When CuCr2PaO8 [No. 119] is calculated with r2SCAN+U, the volume is 12.6 Å³/atom.

When SrPdGe2 [No. 63] is calculated with r²SCAN, the volume is 21.7 Å³/atom.

When Ni7AlSb2P2 [No. 139] is calculated with r²SCAN, the volume is 14.4 Å³/atom.

We ran r²SCAN on La2Ag2O2SeS [No. 99] and found that its volume is 19.4 Å³/atom.

When LaPt3Si [No. 107] is calculated with r²SCAN, the volume is 18.6 Å³/atom.

We ran r²SCAN on Cs3KRe2O8 [No. 12] and found that its volume is 21.8 Å³/atom.

We ran r²SCAN on Th2Os2Si2C [No. 12] and found that its volume is 18.2 Å³/atom.

When PtBe12 [No. 139] is calculated with r²SCAN, the volume is 8.4 Å³/atom.

Experimentally, ThCr2B6 (Immm) has a volume of 9.67 Å³/atom (diffraction). We ran r²SCAN on ThCr2B6 [No. 71] and found that its volume is 9.4 Å³/atom.

We ran r2SCAN+rVV10 on Ba2Pd4SnBi3 [No. 115] and found that its volume is 25.5 Å³/atom.

We ran r²SCAN on YAg2Sn2 [P4/nmm] and found that its volume is 23.6 Å³/atom.

When YScAu4Ga2 [No. 166] is calculated with r²SCAN, the volume is 18.8 Å³/atom.

When Ti4NbSiSb2 [No. 140] is calculated with r²SCAN, the volume is 17.5 Å³/atom.

We ran r²SCAN on RaSr2F6 [No. 139] and found that its volume is 17.9 Å³/atom.

We ran r²SCAN on HfRh3H [No. 221] and found that its volume is 12.4 Å³/atom.

When HgZnP2O7 [No. 5] is calculated with r²SCAN, the volume is 11.7 Å³/atom.

Experiment gives TlBr (Pm-3m) a volume of 31.52 Å³/atom (diffraction). When rock-salt thallium bromide is calculated with r2SCAN+rVV10, the volume is 36.0 Å³/atom.

When La2Au6Zn [No. 164] is calculated with r²SCAN, the volume is 21.6 Å³/atom.

We ran r²SCAN on Na4AgAuAs2 [No. 12] and found that its volume is 22.5 Å³/atom.

We ran r²SCAN on YAuS2 [No. 62] and found that its volume is 24.0 Å³/atom.

We ran r2SCAN+rVV10 on CsNaZnI4 [P21/m] and found that its volume is 40.2 Å³/atom.

We ran r²SCAN on YbCoGe2 [Cmcm] and found that its volume is 17.5 Å³/atom.

We ran r²SCAN on CePu2S3 [P-3m1] and found that its volume is 23.0 Å³/atom.

When Mg14CrVO16 [P4/mmm] is calculated with r2SCAN+U, the volume is 9.4 Å³/atom.

We ran r2SCAN+rVV10 on Ba6RhAs2Cl3 [No. 12] and found that its volume is 34.7 Å³/atom.

We ran r²SCAN on CrFeCo6 [No. 187] and found that its volume is 11.0 Å³/atom.

When TaPtAl [No. 107] is calculated with r²SCAN, the volume is 15.5 Å³/atom.

When WAlSi [No. 153] is calculated with r²SCAN, the volume is 14.2 Å³/atom.

When Ti4Ga2CO [No. 164] is calculated with r²SCAN, the volume is 13.2 Å³/atom.

When ZrPd5Zn [P4/mmm] is calculated with r²SCAN, the volume is 16.1 Å³/atom.

When Y6InSi2 [No. 71] is calculated with r²SCAN, the volume is 26.6 Å³/atom.

When Sc2WRu3 [No. 164] is calculated with r²SCAN, the volume is 15.6 Å³/atom.